First-principles data

We ran PBE on GeSi3 (P-4m2) and found that its volume is 21.3 Å³ per atom.

When CrN (Fm-3m) is measured, the ordered moment is 2.4 μB (for Cr, in the orthorhombic phase below the Néel point, by neutron diffraction). When rock salt chromium nitride (Fm-3m) is calculated with PBE (remark: not the ground state), the density of states within about 0.2 eV of the Fermi level is 1.159 states/eV per atom, the mean Fermi velocity is 2.150 10⁵ m/s, the spin polarisation near the Fermi level is 71.50 % and the largest spin moment on one atom is 2.415 μB.

When InCuBr4 (C2/m) (at 1 GPa) is calculated with SevenNet-l3i5+D3(BJ) (machine-learned potential), the volume is 25.5 Å³ per atom.

When beta-tridymite SiO2 (P63/mmc) (-1% biaxial strain in the (0001) plane) is calculated with PBEsol, the strain normal to the (0001) plane is 0.760 %.

When WC-type molybdenum mononitride (P-6m2) is calculated with rSCAN (remark: doubtful: it includes the strain energy of another functional's geometry), the energy relative to the NiAs type structure is 80.72 meV/atom.

We ran GFN1-xTB (tight binding) on AlGa3P3As (R3m) (biaxial ε∥ = -4.5%, (11-20) plane) and found that its volume is 21.1 Å³ per atom.

When IrPd2NiGe2 (P-4m2) is calculated with PBEsol, the volume is 14.3 Å³ per atom.

We ran HSE06 on PZT 50/50 (Pmm2) (initial symmetry Pmm2) and found that its calculated smallest direct gap is 3.683 eV.